Simulation summary

rVV10 predicts that magnesium monoxide has a V/N of 9.6 Å³ per atom. In the lab, it shows a volume of 9.35 Å³/atom (300 K, diffraction).
PET-MAD-S 1.6 (machine-learned potential) gives cubic BaZrO3 (space group Pm-3m) a V/N of 14.8 Å³ per atom. Experiment gives BaZrO3 (Pm-3m) a volume of 14.73 Å³/atom (diffraction).